Simulation summary

[LC-ωPBE] BaSrCd2Sb4 (P4mm), 3 + 3 superlattice: cell volume per atom = 30.1 A^3/atom
[r²SCAN] Ba2Sr2SbBiO (Cm, monoclinic), (2,2) superlattice: cell volume per atom = 34.5 A^3/atom
[PET-OMat-S (machine-learned potential)] Ru2CuAl2 (I4mm, tetragonal): cell volume per atom = 13.4 A^3/atom
[PBEsol] Cs2AuCuTe2 (C2/m, monoclinic): cell volume per atom = 41.7 A^3/atom
[PBEsol] TiVB2 (Amm2, orthorhombic), (1,1) superlattice: cell volume per atom = 9.6 A^3/atom
[HSE06] CaYSeS (P4/mmm, tetragonal), (3,3) superlattice: cell volume per atom = 23.1 A^3/atom
[BEEF-vdW] γ-TiAl (P4/mmm): cell volume per atom = 16.2 A^3/atom
[r²SCAN] LuScSe2 (P-6m2, hexagonal), (2,2) superlattice: cell volume per atom = 21.4 A^3/atom
[PET-OMat-S (machine-learned potential)] Na2SrSeS (P3m1, trigonal), (1,1) superlattice: cell volume per atom = 26.7 A^3/atom
[r²SCAN] YLuNi4Sb2 (P-6m2), 1 + 1 superlattice: cell volume per atom = 17.1 A^3/atom
[PET-OMAD-S (machine-learned potential)] Mo (Im-3m, cubic): cell volume per atom = 15.3 A^3/atom; vs measured: volume = 15.58 Å³/atom (diffraction)
[PBEsol] WC-type TaC: cell volume per atom = 11.3 A^3/atom; vs measured: TaC (Fm-3m): volume = 11.04 Å³/atom (diffraction)
[MACE-MPA-0 (machine-learned potential)] AgAl (P2_1/m, monoclinic): cell volume per atom = 17.2 A^3/atom; vs measured: AgAl (R-3m): volume = 17.18 Å³/atom (diffraction)
[HSE06] Sc2VPO8 (I-4m2, tetragonal), (1,1) superlattice: cell volume per atom = 11.1 A^3/atom
[r²SCAN] SrAuZn (Pnma, orthorhombic): cell volume per atom = 23.7 A^3/atom
[r²SCAN] Mg2Co2Ga3 (C2/m, monoclinic): cell volume per atom = 15.1 A^3/atom
[PBEsol] ordered In0.5Ga0.5VO4 (P-1, triclinic), (2,2) superlattice: cell volume per atom = 10.4 A^3/atom
[PET-OMat-S (machine-learned potential)] PdPtSi (P4/mmm, tetragonal), (2,2) superlattice: cell volume per atom = 15.7 A^3/atom
[r²SCAN] PdPbS (Pca2_1, orthorhombic): cell volume per atom = 20.8 A^3/atom
[LAK] fluorite-type SnO2: cell volume per atom = 11.0 A^3/atom; vs measured: SnO2 (P42/mnm): volume = 11.91 Å³/atom (diffraction)
[HISS] HfFeAg4 (F-43m, cubic): cell volume per atom = 18.4 A^3/atom
[r²SCAN] L12 TmAl3: cell volume per atom = 18.5 A^3/atom
[r²SCAN] Y3Ru2Cd (P4/mmm, tetragonal): cell volume per atom = 21.7 A^3/atom
[HSE03] MoPd2 (I4/mmm): cell volume per atom = 14.8 A^3/atom
[PBEsol] HfPdNiZn (F-43m, cubic): cell volume per atom = 14.6 A^3/atom
[PBEsol] LaWN2 (P4/mmm): cell volume per atom = 14.0 A^3/atom
[PBEsol] Mo3W3Ge2 (R32), 1 + 1 superlattice: cell volume per atom = 14.9 A^3/atom
[PET-MAD-S 1.6 (machine-learned potential)] CuInSeS (Pmm2, orthorhombic), (1,1) superlattice: cell volume per atom = 22.8 A^3/atom
[PBEsol] ordered Hf0.5Zr0.5O2 (P2_1, monoclinic), (4,4) superlattice: cell volume per atom = 11.1 A^3/atom
[r²SCAN] 2H-GeC: cell volume per atom = 11.9 A^3/atom
[PBEsol] PtGeTe (P2_13, cubic): cell volume per atom = 20.3 A^3/atom
[PBEsol] GdCuSi (P63/mmc): cell volume per atom = 18.4 A^3/atom